Simulation summary

Formula; Symmetry; System; Theory; Remark; Result; lab value
orthorhombic Nb1 S4 Ti1; Pmma, No. 51; -; r²SCAN; -; "width of the hyperbolic energy window 0.00 eV; metric chroma (C*) 4; CIELAB L* 61; a* (+ red, − green) -2; CIE b* -4; solar absorptance α_s (flat surface) 69 %"; -
ZrGeTe3Se; P21/m; -; r2SCAN+rVV10; -; effective mass of electrons 0.44 m₀; -
Ca2AuN; Cmcm; -; r2SCAN+rVV10; -; heat of formation -0.93 eV/atom; -
tetragonal La1 O4 Pa1; P4/mmm, No. 123; -; r²SCAN; -; heat of formation -3.95 eV/atom; -
tetragonal Pd5 Rb1 Te2 Tl1; P4/mmm, No. 123; -; phonons alone in r2SCAN, at 300 K; -; electronic mean free path ℓ at T = 300 K calculated with r²SCAN 8.4 nm; -
orthorhombic Na1 Pd3 Si1 Sn1; Imm2, No. 44; -; r²SCAN; -; "width of the hyperbolic energy window 0.00 eV; metric chroma (C*) 4; CIELAB L* 75; a* (+ red, − green) 2; CIE b* 4; plasma energy (minimum over polarisation directions) 2.63 eV"; -
orthorhombic In1 Lu1 Pb1 S4; Pnma, No. 62; -; DD-r2SCANH with spin-orbit coupling; -; calculated band gap 2.19 eV; -
tetragonal Ca1 H1 Mg1 P1; P4/nmm, No. 129; -; r²SCAN; -; "D_calc 2.29 g cm⁻³; energy relative to competing phases 71 meV/atom; cohesive energy E_c 3.28 eV/atom"; -
orthorhombic Ge1 H1 Sr1; Cmcm, No. 63; -; r²SCAN; -; average volume per atom 20.6 Å³/atom; -
tetragonal As2 Cu1 Y1; P4/nmm, No. 129; -; r²SCAN; -; magnetic moment per atom 0.00 μB per atom; -
MgB4; C2/m; -; r²SCAN; -; "D_calc 2.52 g cm⁻³; energy relative to competing phases 15 meV/atom; cohesive energy E_c 5.45 eV/atom; density of states at the Fermi level 0.02 per eV per atom"; MgB4 (Pnma): density = 2.495 g/cm³ (pycnometry)
trigonal As1 Br2 Ga3 Te2; P3m1, No. 156; -; r2SCAN+rVV10; or more; "m*_e along the heaviest axis 50 m₀; largest principal effective mass of holes 50 m₀"; -
tetragonal Cd1 Ho2 Sb4; P-4m2, No. 115; -; r2SCAN+rVV10; 4f levels left out; calculated band gap 0.00 eV; -
Chevrel phase HoMo6S8; -; -; r2SCAN+rVV10; -; "D_calc 6.19 g cm⁻³; energy relative to competing phases -24 meV/atom; density of states at the Fermi level 0.36 per eV per atom"; -
rhombohedral Bi1 Rb1 S2; R-3m, No. 166; -; G0W0 with spin-orbit coupling; -; calculated band gap 1.73 eV; band gap = 1.36 eV (300 K, thermal gap)
rhombohedral ordered Ga0.5Al0.5F3; R-3, No. 148; -; r2SCAN+rVV10; -; heat of formation -3.42 eV/atom; -
orthorhombic Br1 O1 Sb1; Pnma, No. 62; -; r2SCAN+D3; -; heat of formation -1.10 eV/atom; -
hexagonal Mg3 Pd1; P63/mmc, No. 194; -; r²SCAN; -; "D_calc 3.84 g cm⁻³; energy relative to competing phases 26 meV/atom; cohesive energy E_c 2.70 eV/atom; density of states at the Fermi level 0.46 per eV per atom"; -
rhombohedral Al1 In1 Se3; R3m, No. 160; -; r²SCAN; -; magnetic moment per atom 0.00 μB per atom; -
monoclinic F1 O2 V1; Cc, No. 9; -; r²SCAN; -; ε(0) 17.0; -
hexagonal O1 S1 Sr1 Zn1; P63mc, No. 186; -; HSE06; -; calculated minimum direct band gap 3.82 eV; -
orthorhombic F5 K1 Lu1 Na1; C2221, No. 20; -; r2SCAN+rVV10; -; heat of formation -3.73 eV/atom; -
hexagonal Pa1 Ru1 Sn1; P-62m, No. 189; -; r²SCAN; -; average volume per atom 20.9 Å³/atom; -
orthorhombic Ba1 Zn2; Imma, No. 74; -; r2SCAN+rVV10, for the best-conducting or the mean polarisation; -; E_pl of the lowest plasmon mode (best-conducting or average polarization) 10.20 eV; -
RbBiCl3F; Pmma; -; r2SCAN+rVV10; without LO-TO splitting; top zone-centre optical mode 247 cm-1; -
Cs2LiAlCl6; Fm-3m; gap: HSE06, wavelength: 589, thickness: 500; r2SCAN+rVV10; -; calculated Kane energy at the minimum direct band gap 0.00 eV; -
hexagonal Ga4 Nb1 Ni4; P63/mmc, No. 194; -; r²SCAN; -; bulk modulus 163 GPa; -
trigonal Be2 Pt2 Si1; P-3m1, No. 164; -; PBEsol; -; "D_calc 10.79 g cm⁻³; density of states at the Fermi level 0.31 per eV per atom"; -
trigonal Ba1 F6 Lu1 Rb1; P312, No. 149; -; r²SCAN; -; "high-frequency dielectric constant ε_∞ 2.04; lowest zone-centre optical mode frequency -41 cm-1; maximum phonon frequency ω_max at Γ (with NAC) 478 cm-1"; -
trigonal Cl1 I3 Pb3 Te1; P-3m1, No. 164; -; vdW-DF3-opt2; -; heat of formation -0.68 eV/atom; -
orthorhombic F5 Hf1 K1; Cmcm, No. 63; -; r²SCAN; -; ε(0) 5.8; -
monoclinic Al2 Sn1 Te4; C2, No. 5; -; r²SCAN; -; "D_calc 4.62 g cm⁻³; energy relative to competing phases 63 meV/atom; cohesive energy E_c 3.21 eV/atom"; -